DFT results

* Ta3Mn3Al2 (R3m): PET-OMat-S (machine-learned potential) (remark: without LO-TO splitting) highest optical phonon frequency at Γ 337 cm-1
* MnZnS2 (P-3m1): PET-OMat-S (machine-learned potential) (remark: not the ground state; without LO-TO splitting) highest optical phonon frequency at Γ 271 cm-1
* CdPbSn (Fmmm): LDA (remark: without LO-TO splitting) highest optical phonon frequency at Γ 173 cm-1
* HgZnSeTe (R3m): PET-OMAD-S+D3(BJ) (machine-learned potential) (remark: without LO-TO splitting) highest optical phonon frequency at Γ 218 cm-1
* orthorhombic CaCl2 (Pnnm): PBEsol (remark: without LO-TO splitting) highest optical phonon frequency at Γ 246 cm-1
* PdCd2 (I4/mcm): SevenNet-0 (machine-learned potential) (remark: without LO-TO splitting) highest optical phonon frequency at Γ 185 cm-1
* CuNbO3 (Cmcm): MACE-MPA-0 (machine-learned potential) (remark: without LO-TO splitting) highest optical phonon frequency at Γ 804 cm-1
* CuAu-ordered GaAlN2 (P-4m2): PBE (remark: without LO-TO splitting) highest optical phonon frequency at Γ 671 cm-1
* anatase TiO2, +2% uniaxial strain along [110], other dimensions held: GFN1-xTB (tight binding) (remark: without LO-TO splitting) highest optical phonon frequency at Γ 520 cm-1; vs measured: unstrained TiO2 (anatase, I41/amd): highest zone-centre phonon = 639 cm⁻¹ (powder, Raman)
* TiSi (Cmmm), -1.5% biaxial strain in the (001) plane: LDA (remark: without LO-TO splitting) highest optical phonon frequency at Γ 371 cm-1
* PbSn2SSe2 (P-3m1), -3.6% biaxial strain in the (11-20) plane, other dimensions held: PBEsol (remark: without LO-TO splitting) highest optical phonon frequency at Γ 222 cm-1
* Nb2SSe3 (P3m1): GFN1-xTB (tight binding) (remark: without LO-TO splitting) highest optical phonon frequency at Γ 317 cm-1